* sodium uranate(V) in No. 62: PBEsol+U largest single-site spin moment (m_max) 0.859 μ_B; vs expt.: ordered moment = 0.2 μB (for U, roughly, at a low temperature, by neutron diffraction, on a powder)
* Al2In6GaScN10 in No. 5: HSE06 hybrid DFT enthalpy of mixing ΔH_mix from the Imm2 end members ScIn3AlN5 and GaIn3AlN5 2.096 meV per atom
* strontium aluminum niobate in No. 225, Au_Al, site fraction 1/4: HSE06 hybrid DFT calculated widest gap in the density of states around E_F 1.616 eV, calculated E_gap (HOMO-LUMO) 0.000 eV
* 6H-BaFeO3 in P63/mmc: MS1 density of electronic states g(E) within roughly 0.4 eV on either side of the Fermi level 0.206 states/eV per atom, near-E_F spin polarization -98.46 %, largest single-site spin moment (m_max) 3.891 μ_B
* Zn3Cd2Mg3S8 in No. 6: HSE06 hybrid DFT calculated widest gap in the density of states around E_F 2.950 eV, calculated E_gap (HOMO-LUMO) 2.950 eV
* AlIn6As6Sb in No. 160: WC (remark: doubtful: it includes the strain energy of another functional's geometry) heat of formation -0.19 eV/atom
* Rb2TaCl6 in Fm-3m, (111) surface, 5.7 Å film: DFT-LDA density of electronic states g(E) within roughly 0.2 eV on either side of the Fermi level 1.177 states/eV per atom
* PtRuNb14 in No. 65, neutral V_Nb (site 6 of 6), 32-atom cell, μ_i = μ_i(pure element): PET-MAD-S 1.6 (machine-learned potential) defect formation enthalpy ΔH_f 2.62 eV
* GaNiRhMn in No. 216, (110) surface, 8.3-Å-thick slab: r2SCAN+rVV10 work function Φ 4.69 eV
* AlCu3 in No. 156, (11-20) surface, 6.6-Å-thick slab: r2SCAN+D4 surface energy 1.70 J m-2
* MgO in Ibam, P substituting for O (site 2 of 3), 1 in 24: AK13 total magnetic moment per cell 1 μ_B, largest single-site spin moment (m_max) 0.365 μ_B
* cadmium bromide in No. 166, freestanding sheet, 4 ML: rVV10 electron affinity χ 4.76 eV
* MoScC2 in No. 194: PET-MAD-S 1.6 (machine-learned potential) compression modulus 245 GPa
* Ga2Fe2S5 in No. 194, freestanding sheet, 2 ML: r2SCAN+rVV10 (remark: not the ground state) cleavage energy 0.08 J m-2
* TiTaGe in I4/mmm, neutral Ti vacancy, 30-atom cell, from the pure elements: r2SCAN+SOC (remark: doubtful: it includes the strain energy of another functional's geometry) defect formation enthalpy ΔH_f 3.53 eV
* TiW4 in I4/m: HSE06 hybrid DFT calculated energy gap 0.00 eV
* RhMnTe in No. 216: DFT (PBEsol) net spin moment 1.33 Bohr magnetons per atom
* Nb5W4Mo in P4/mmm, (110) surface, 6.8 Å film: DFT (PBEsol) (remark: doubtful) density of electronic states g(E) within roughly 0.2 eV on either side of the Fermi level 1.018 states/eV per atom
* MgBa3O in No. 221, neutral V_O, 40-atom simulation cell: BLYP density of electronic states g(E) within roughly 0.4 eV on either side of the Fermi level 0.975 states/eV per atom
* In6As5Sb in No. 115, Zn_In (site 3 of 3), x_Zn = 8.33%: DFT-LDA (remark: doubtful) total magnetic moment per cell 0.000 μ_B, largest single-site spin moment (m_max) 0.000 μ_B
* Rh8Ni in I4/mmm, (001) surface, 3.8 Å film: HISS work function Φ 5.19 eV
* MnAsS4, Sn substituting for As in a sheet, 1 in 6: r2SCAN meta-GGA work function Φ 5.77 eV
* AgNiPt4 in No. 123, (110) surface, 5.8-Å-thick slab: PBEsol+SOC (remark: doubtful) work function Φ 5.34 eV
* K2PdF3Cl in Amm2: DD-r2SCANH calculated E_gap (HOMO-LUMO) 5.941 eV